palladium silver sulfide (Pd2AgS3) (space group P-3m1, No. 164) / mTASK / computed widest gap near the Fermi level: 0.275 eV / computed gap between filled and empty levels: 0.275 eV
orthorhombic silver aluminium oxide, tantalum at the silver position, site fraction 1/8 / DFT-HSE06 / computed widest gap near the Fermi level: 0.769 eV / computed gap between filled and empty levels: 0.667 eV [observed: undoped AgAlO2 (Pna21): band gap 2.83 eV]
ordered In0.625Ga0.125Al0.25As (space group Pm, No. 6) / HISS / computed widest gap near the Fermi level: 1.228 eV / computed gap between filled and empty levels: 1.228 eV
cesium manganese tin telluride (Cs2MnSnTe4) (space group P-1, No. 2), copper at the manganese position, site fraction 1/4 / PBE0 (remark: doubtful: the moment doesn't fit the electron count, so bands are partly filled on this k-mesh) / computed widest gap near the Fermi level: 1.381 eV / computed gap between filled and empty levels: 0.000 eV / net spin moment of the cell: 15 μB / largest spin moment on one atom: 4.467 μB